Computed values

CoCu<sub>3</sub>Ni<sub>2</sub>Sn<sub>6</sub> (space group R-3) / r2SCAN+rVV10 / V/N 17.4 Å³ per atom
Ba2CaMg6Sb6 (space group P-31m) / PET-OMat-S (machine-learned potential) / V/N 31.8 Å³ per atom
P<sub>2</sub>YZr (space group C2/m) / PET-MAD-S 1.6 (machine-learned potential) / V/N 20.6 Å³ per atom
Co3NiCu8 (space group P-3m1) / EAM (force field) / V/N 11.6 Å³ per atom
AgIn<sub>2</sub>LiS<sub>2</sub>Se<sub>2</sub> (space group C2) / AM05 / V/N 25.4 Å³ per atom
Pb<sub>3</sub>SSnTe<sub>3</sub> (space group R3m), +2% uniaxial strain along [0001] / GGA-PBEsol / V/N 30.9 Å³ per atom
TaRu5Si4 (space group P4/mmm), +1.5% biaxial strain in the (110) plane / r²SCAN / V/N 13.2 Å³ per atom
RuCuGaAl (space group F-43m) / HSE03 / V/N 13.3 Å³ per atom
tetragonal YNbO4 (space group I41/a) / GGA-PBEsol / V/N 12.1 Å³ per atom; vs measured: YNbO4 (C2/c): volume 12.22 Å³/atom (diffraction)
Al<sub>2</sub>GaPSb<sub>2</sub> (space group P3m1), +2.4% biaxial strain in the (0001) plane / r²SCAN / V/N 27.4 Å³ per atom
Al<sub>3</sub>CaFe<sub>2</sub> (space group P4/mmm) / HSE06 / V/N 16.7 Å³ per atom
GaNiTi (space group P-62m), -0.5% biaxial strain in the (10-10) plane / r²SCAN / V/N 13.5 Å³ per atom; vs measured: unstrained GaNiTi (P-62m): volume 14.08 Å³/atom (diffraction)
Pt<sub>2</sub>W (space group Immm) / HISS / V/N 14.9 Å³ per atom
Ca2HgF6 (space group Immm), +1.2% biaxial strain in the (001) plane / GGA-PBEsol / V/N 13.8 Å³ per atom
In<sub>2</sub>S<sub>2</sub>Se<sub>2</sub>Zn (space group P1), at 6 GPa / r²SCAN / V/N 22.9 Å³ per atom
Mo<sub>5</sub>W (space group Cmmm) / r2SCAN+SOC / V/N 15.7 Å³ per atom
CaGaSiSr (space group Amm2) / r²SCAN / V/N 27.3 Å³ per atom
In<sub>4</sub>OSTe<sub>4</sub> (space group Imm2) / r²SCAN / V/N 40.6 Å³ per atom
CdCu<sub>2</sub>Se<sub>4</sub>Si (space group Pmn2<sub>1</sub>), +1% uniaxial strain along [010] / GGA-PBEsol / V/N 22.0 Å³ per atom
Ge<sub>4</sub>MgZn<sub>7</sub> (space group P-43m) / HSE06 / V/N 18.6 Å³ per atom
C3Si7 (space group R3m) / MACE-MPA-0 (machine-learned potential) / V/N 13.2 Å³ per atom
As<sub>4</sub>CdGa<sub>2</sub>Ge (space group I-42m) / MACE-MPA-0 (machine-learned potential) / V/N 25.1 Å³ per atom
AgLi<sub>2</sub>O<sub>4</sub>P (space group I-42m) / r²SCAN / V/N 10.8 Å³ per atom
AuLaSi (space group P6<sub>3</sub>mc) / GGA-PBEsol / V/N 22.6 Å³ per atom